Calculated properties

C6H12PON3 in R3m | r²SCAN+D4 | atomic volume 7.8 A^3/atom; vs experiment: volume 7.89 Å³/atom (diffraction)
Fe2BrF5 in Amm2 | r²SCAN+U | largest atomic magnetic moment 4.01 μ_B | μ_0M 0.00 T | energy by which FM order is favored over the best competing order -104 meV per magnetic atom
LaCoGe3 in I4mm | r²SCAN | theoretical density 7.43 g/cc | energy above the convex hull of competing phases -45 meV atom⁻¹ | energy of cohesion 4.63 eV atom⁻¹ | DOS at E_F 0.35 per eV per atom
LiInS2 in Pna21 | r²SCAN | electronic part of the relative permittivity at the r²SCAN level 4.62